1. C3H12TlN (R3m), at 3 GPa: LDA computed energy gap 4.11 eV
2. Ca2Se2Te (I4/mmm), in the Ba2TeSe2 lattice: HSE06 computed energy gap 1.14 eV
3. MoZr3Se6Te2 (P3m1), at 4.5 GPa: optB88-vdW computed energy gap 0.00 eV
4. alpha-GeS: HSE06 computed energy gap 1.72 eV; vs measured: band gap 1.65 eV
5. Al3As3BSb (Amm2), [001] axis strained uniaxially by -3%: GLLB-SC computed energy gap 1.28 eV
6. FeLuO6Sr2 (Fm-3m): HSE06 (remark: not the ground state) computed energy gap 1.77 eV
7. TaMn2P2 (I4/mmm), on the lattice of ZrMn2P2: optB88-vdW computed energy gap 0.00 eV
8. GaNV6 (R-3): GGA-PBEsol computed energy gap 0.00 eV
9. Cs2NaLi2Br5 (P1), +3% uniaxial strain along [100]: GGA-PBEsol computed energy gap 4.11 eV
10. tetragonal InTe (I4/mcm), +1.6% uniaxial strain along [001]: HSE06 computed energy gap 0.33 eV; vs measured: unstrained InTe (tetragonal TlSe-type, I4/mcm): band gap 0.4 eV (77 K, scanning tunnelling spectroscopy)
11. AuCa2LaSe4 (Cmmm): HSE06 computed energy gap 1.66 eV
12. monoclinic Ga2S3, biaxial ε∥ = +3.6%, (001) plane: HSEsol computed energy gap 2.82 eV; vs measured: unstrained Ga2S3 (Cc): band gap 3.2 eV
13. AsHSrZn (R-3m): HSE06 computed energy gap 1.42 eV
14. HfZrV2Se8 (P2/m), at 4 GPa: r2SCAN+D3(BJ) computed energy gap 0.00 eV
15. WSnO4 (Pnna): MS1 computed energy gap 1.51 eV; vs measured: band gap 1.7 eV (α, approximate)
16. C3CrN3Nb5 (P3m1): HSE06 computed energy gap 0.00 eV